DFT results

MnP-type IrSi (Pnma) by HSE06+D3 => formation enthalpy -0.92 eV/atom; vs measured: formation enthalpy -128.8 kJ/mol, or -0.6675 eV/atom (powder, high-temperature direct synthesis calorimetry)
Cs5 P5 Se12 (P$\bar{4}$, #81) by r²SCAN0 => atomic volume 34.7 Å^3/atom; vs measured: volume 33.46 Å³/atom (292 K, diffraction)
C15 ScIr$_{2}$ by vdW-DF-cx => atomic volume 16.4 Å^3/atom; vs measured: volume 16.53 Å³/atom (diffraction)
YAG (Y$_{3}$Al$_{5}$O$_{12}$) (Ia$\bar{3}$d, #230) by r²SCANh (remark: of the electrons alone, at long wavelengths) => optical refractive index 1.82, birefringence 0.000; vs measured: refractive index 1.82 (garnet, cubic, at 1064 nm)
inverse Heusler Fe$_{2}$CoSi by revTPSS => atomic volume 10.6 Å^3/atom
L21 Ni$_{2}$HfAl by DFT (PBEsol) => cell length a 6.023 Å; vs measured: a = 6.081 Å (Cu2MnAl type)
CuFeS2 (I-42d) by HSEsol => highest Γ-point phonon frequency including LO-TO splitting 405 cm-1
NiSO4 (Cmcm) by DFT (PBEsol) => atomic volume 10.5 Å^3/atom; vs measured: volume 10.68 Å³/atom (diffraction)
AlB2-type HfB$_{2}$ (P6/mmm, #191) by AM05 => compression modulus 268 GPa; vs measured: bulk modulus 222 GPa
scheelite SrWO$_{4}$ by r²SCAN+D4 => highest Γ-point phonon frequency including LO-TO splitting 934 cm-1
Li2WO3(TeO3) (P21/c) by r²SCANh => calculated E$_{g}$ (direct) 4.84 eV
zircon-type YCrO$_{4}$ by r²SCANh => cell length a 7.097 Å, c lattice constant 6.225 Å; vs measured: a = 7.089, c = 6.281 Å (zircon, 300 K, powder XRD)
ceria (CeO$_{2}$) (Fm$\bar{3}$m, #225) by B3LYP => shear modulus (isotropic average) 75.3 GPa, tensile modulus (isotropic) 200 GPa, Poisson's ratio (polycrystalline average) 0.326, single-crystal elastic constant C11 373 GPa, single-crystal elastic constant C12 100 GPa, single-crystal elastic constant C13 100 GPa; vs measured: shear modulus 82.7 GPa (cubic fluorite, ceramic, ultrasonic shear sound speed and XRD density), Young's modulus 249 GPa (fluorite, polycrystal, 298 K), Poisson's ratio 0.311 (cubic), C11 403 GPa (Brillouin scattering), C12 105 GPa (Brillouin scattering)
K2FeGe3Se8 (P21) by r²SCAN0 => formation enthalpy -0.77 eV/atom
double perovskite Cs$_{2}$NaFeCl$_{6}$ (Fm$\bar{3}$m, #225) by vdW-DF2 => cell length a 10.550 Å; vs measured: a = 10.278 Å (30 K, neutron powder diffraction)
scheelite-type BaMoO$_{4}$ by rVV10 (remark: without LO-TO splitting) => maximum zone-center phonon frequency (no LO-TO splitting) 860 cm-1; vs measured: highest zone-centre phonon 892 cm⁻¹ (spontaneous Raman)
monazite NdPO$_{4}$ by DFT (r2SCAN) (remark: 4f levels left out) => calculated band gap 6.35 eV
Nowotny–Juza LiZnN by MS2 => formation enthalpy -0.26 eV/atom; vs measured: formation enthalpy -0.475 eV/atom (powder, high-temperature oxide melt drop solution calorimetry)
Ba2YCu3O7 (Pmmm) by BEEF-vdW => total magnetic moment per atom 0.00 Bohr magnetons per atom
CuF (F-43m) by PET-OMATPES (a learned potential that was trained on r²SCAN), at its own relaxed structure and not DFT's => formation enthalpy -0.94 eV/atom
TbFeO3 (Pnma) by hybrid DFT (HSE06) => optical dielectric constant 5.00; vs measured: electronic permittivity 4.81 (orthorhombic perovskite, single crystal, along c, 300 K, infrared reflectivity fit)
antifluorite Na$_{2}$Se (Fm$\bar{3}$m, #225) by HSE06+D3 => cell length a 6.616 Å; vs measured: a = 6.81 Å (fluorite, X-ray diffraction)
rock-salt NaCl by PBE+D3 => optical dielectric constant 2.53; vs measured: electronic permittivity 2.25 (NaCl structure, square of refractive index)
orthorhombic Ta$_{3}$N$_{5}$ by r²SCAN0 => calculated E$_{g}$ (direct) 3.44 eV